Simulation summary

r2SCAN meta-GGA predicts that RhLi4H4 (space group I4/m) has a plasma frequency of 4.0 eV, an rms Fermi velocity of 0.66 ×10⁶ m/s, an ω_log of 43 meV, a root-mean-square phonon energy ħω_2 weighted by electron–phonon coupling of 79 meV, an electron-phonon coupling constant λ times mean square phonon energy of 2000 meV² and a phonon energy at 50% of the integrated e-ph coupling strength λ of 44 meV.
r2SCAN meta-GGA gives Ti6C2N (space group P4_2/mnm) a plasma frequency of 3.7 eV, an rms Fermi velocity of 0.35 ×10⁶ m/s, a density of states at the Fermi level for both spins of 0.56 per eV per atom, a λ of 0.37, a transport electron-phonon coupling constant of 0.39 and an energy below which phonons contribute 50% of the transport coupling constant λtr of 30 meV.
r2SCAN meta-GGA gives AlB2-type magnesium diboride (space group P6/mmm) a plasma frequency of 7.1 eV, an rms Fermi velocity of 0.92 ×10⁶ m/s, a density of states at the Fermi level for both spins of 0.22 per eV per atom, a λ of 0.67, a transport electron-phonon coupling constant of 0.54 and an energy below which phonons contribute 50% of the transport coupling constant λtr of 67 meV. When it is measured, the plasma energy is 6.3 eV (roughly, along c, from the spectral weight below 1.7 eV, at room temperature, by ellipsometry and reflectivity, on a single crystal) and the electron–phonon coupling constant is 0.89 (polycrystal, 87.7% dense, by McMillan's formula, McMillan formula with Tc = 39 K).
r2SCAN meta-GGA gives tin triphosphide (space group R-3m) a plasma frequency of 3.7 eV, an rms Fermi velocity of 0.72 ×10⁶ m/s, a density of states at the Fermi level for both spins of 0.21 per eV per atom, a λ of 0.36, a transport electron-phonon coupling constant of 0.34 and an energy below which phonons contribute 50% of the transport coupling constant λtr of 18 meV.
DFT (PBEsol) predicts that dicobalt boride (space group Fddd) has a spin-resolved plasma frequency (majority channel) of 2.9 eV, a majority-spin electronic density of states N_↑(EF) of 0.25 per eV per atom, a majority-spin electron–phonon coupling constant λ of 0.26, a transport EPC parameter in the majority spin channel of 0.26, a ħω_p (minority spin) of 1.4 eV and a density of states at the Fermi energy in the minority spin channel of 0.59 per eV per atom.
r2SCAN meta-GGA gives G-phase Ni16Nb6Ge7 a plasma frequency of 1.9 eV, an rms Fermi velocity of 0.16 ×10⁶ m/s, a density of states at the Fermi level for both spins of 0.71 per eV per atom, a λ of 0.34, a transport electron-phonon coupling constant of 0.35 and an energy below which phonons contribute 50% of the transport coupling constant λtr of 18 meV.
r2SCAN meta-GGA gives Cu8Rh (space group I4/mmm) a plasma frequency of 5.9 eV, an rms Fermi velocity of 0.63 ×10⁶ m/s, a density of states at the Fermi level for both spins of 0.39 per eV per atom, a λ of 0.13, a transport electron-phonon coupling constant of 0.14 and an energy below which phonons contribute 50% of the transport coupling constant λtr of 18 meV.
PBEsol + spin-orbit coupling gives Zr4Sb2AsP (space group P-3m1) a plasma frequency of 2.2 eV, an rms Fermi velocity of 0.37 ×10⁶ m/s, a density of states at the Fermi level for both spins of 0.28 per eV per atom, a λ of 0.15, a transport electron-phonon coupling constant of 0.17 and an energy below which phonons contribute 50% of the transport coupling constant λtr of 21 meV.
r2SCAN meta-GGA predicts that Sr3ZnIn (space group Cmcm) has a plasma frequency of 2.4 eV, an rms Fermi velocity of 0.36 ×10⁶ m/s, an ω_log of 7.5 meV, a root-mean-square phonon energy ħω_2 weighted by electron–phonon coupling of 8.9 meV, an electron-phonon coupling constant λ times mean square phonon energy of 26 meV² and a phonon energy at 50% of the integrated e-ph coupling strength λ of 7.0 meV.
r2SCAN meta-GGA predicts that Ga2Y2Te (space group R-3m) has an ωp (E ∥ a) of 2.4 eV and a Drude plasma energy ħω_p in the c direction of 2.4 eV.
r2SCAN meta-GGA predicts that LaZn4 (space group Cmcm) has an ωp (E ∥ a) of 3.6 eV, a ħω_p,b of 3.6 eV and a Drude plasma energy ħω_p in the c direction of 4.3 eV.
r2SCAN meta-GGA predicts that Pd5InAs (space group P4/mmm) has an ωp (E ∥ a) of 3.1 eV and a Drude plasma energy ħω_p in the c direction of 3.6 eV.